tetragonal MnBaSb₂ (I4/mmm, tetragonal), (100)-plane biaxial strain: +2.4%
functional: r2SCAN
magnetic moment: 0.00 μB per atom

VSSe, sheet, biaxially strained in plane by -1%
functional: PW91
magnetic moment: 0.33 μB per atom

monoclinic ReMoSe₄ (Cm, monoclinic), same cell size and shape as MoReTe₄
functional: PBE
magnetic moment: 0.00 μB per atom

β-copper(II) diphosphate (C2/m, monoclinic), same cell size and shape as Mn₂P₂O₇
functional: r2SCAN
magnetic moment: 0.18 μB per atom

zinc-blende VN (F-43m)
functional: LDA
magnetic moment: 0.00 μB per atom

cubic Mn₃Ge (Pm3̄m, cubic), same cell size and shape as Ni₃Ge
functional: RPBE
magnetic moment: 1.28 μB per atom
expt.: unstrained Mn3Ge (D0_22, I4/mmm): saturation moment per atom 0.23 μB (298 K, composition Mn3.4Ge)

tetragonal Mn₂CuAgSb₂ (P4̄m2, tetragonal), (001)-plane biaxial strain: +0.75%
functional: PBE
magnetic moment: 0.00 μB per atom

trigonal Fe₈NbHf₃ (P3m1, trigonal), uniaxially strained by -0.8% along [0001]
functional: LAK
magnetic moment: 1.29 μB per atom

olivine lithium iron(II) phosphate
functional: LDA
magnetic moment: 0.57 μB per atom
expt.: saturation moment per atom 0.6286 μB (orthorhombic olivine, single crystal, in a saturating field, 5 K, pulsed-field magnetization)

ferrite (elemental iron)
functional: r2SCAN
magnetic moment: 2.64 μB per atom
expt.: saturation moment per atom 2.22 μB (ground state)

rhombohedral GaTiCl₆ (R3, rhombohedral)
functional: optB88-vdW
magnetic moment: 0.12 μB per atom

FeCo2Ni (P4/mmm), +1% uniaxial strain along [100]
functional: LDA
magnetic moment: 1.47 μB per atom

cubic TiInF₄ (P4̄3m, cubic)
functional: LDA
magnetic moment: 0.17 μB per atom

tetragonal BiMnCs (P4/nmm, tetragonal), same cell size and shape as RbMnBi
functional: r2SCAN
magnetic moment: 0.00 μB per atom

spinel CdCr2S4 (Fd-3m), +1% biaxial strain in the (001) plane
functional: r2SCAN
magnetic moment: 0.86 μB per atom
expt.: unstrained CdCr2S4 (spinel, Fd-3m): saturation moment per atom 0.843 μB

orthorhombic VCdO₃ (Cmcm, orthorhombic), initial space group Cmcm
functional: B3LYP
magnetic moment: 0.20 μB per atom
expt.: VCdO3 (Pnma): net moment 0.2 μB/atom (roughly, at 2 K, by SQUID magnetometry, on a polycrystal)

tetragonal Pt₃Co₄Fe₇ (P4/mmm, tetragonal)
functional: WC
magnetic moment: 2.00 μB per atom

triclinic CoNa₆Si₂O₈ (P1̄, triclinic)
functional: PBE+U
magnetic moment: 0.18 μB per atom

tetragonal Mn₂YBaO₅ (P4/mmm, tetragonal), +2.4% axial strain along [001] at fixed cross-section
functional: PBEsol
remark: not the ground state
magnetic moment: 0.91 μB per atom
expt.: unstrained Mn2YBaO5 (P4/nmm): saturation moment per atom 0.1056 μB (powder, magnetization)

tetragonal Pb₂Co₃Fe₃C₂ (P4̄m2, tetragonal)
functional: r2SCAN
magnetic moment: 0.83 μB per atom

TiV3O8 (C2/m), +0.75% shear strain between [100] and [010]
functional: HSE03
magnetic moment: 0.25 μB per atom

CoSb₂Te₄, sheet
functional: PBEsol
magnetic moment: 0.16 μB per atom

orthorhombic VNb₃O₈ (Cmmm, orthorhombic)
functional: PBEsol
magnetic moment: 0.26 μB per atom

monoclinic Pb₄NbFe₆O₁₆ (C2, monoclinic)
functional: PBE+U
magnetic moment: 0.03 μB per atom